Computed values

Calculations on Na2GaAlSn4 [P21] with HSE06 yield a computed band gap of 0.6 eV. With r2SCAN+rVV10, we obtain for InBiSe₂ [R3̄m, rhombohedral] a formation energy of -0.4 eV per atom. With r²SCAN, we obtain for Mg₂Li₃Si₅ [P4/mmm, tetragonal] a formation energy of 0.0 eV per atom. Calculations on ilmenite-type ZnGeO3 [R-3] with r²SCAN yield a shear modulus of 62.5 GPa and a Young's modulus of 169 GPa. With r²SCAN, we obtain for rock-salt ScSb [Fm3̄m, cubic] a volume of 25 Å³ per atom. In the lab, it shows a volume of 25.05 Å³/atom (diffraction). With r²SCAN, we obtain for MgZr2N3 [C2/m] a least plasma energy over polarisations of 4.75 eV, a ratio of the second-greatest to the greatest of the three principal plasma energies of 0.95, a share of sunlight that a flat surface absorbs of 51 %, a transmittance of daylight through a film 200 nm thick of 13 %, a plasmonic quality −ε1/ε2 at 555 nm of 0.00 and a reflectance at 555 nm of 8 %. With r²SCAN, we obtain for the (001) surface of LiInGa2 [P4/mmm] a surface energy of 0.7 J/m². With rev-vdW-DF2, we obtain for CaBi [Fm-3m] a computed band gap of 0.0 eV. With r2SCAN+rVV10, we obtain for GaCuGe₂P₄ [Pc, monoclinic] a density of 4.36 g/cm³, an energy above competing phases of 13 meV/atom and a cohesive energy of 3.92 eV/atom. With PBEsol, we obtain for Fe3Co4 [P4/mmm] a mean spin polarisation of a current that phonons alone scatter of 98 %, a largest spin polarisation along any direction of a current that phonons alone scatter of 99 %, a size of the mean spin polarisation of a current that phonons alone scatter of 98 % and a phonon-limited resistivity at 300 K along the best direction of 2.75 μΩ cm. Calculations on the (110) surface of Fr2GeO3 [C2/m] with r²SCAN yield a surface energy of 0.2 J/m². Calculations on Zn₃LuCaNaO₆ [P2₁2₁2₁, orthorhombic] with HSE06 yield a computed band gap of 3.5 eV.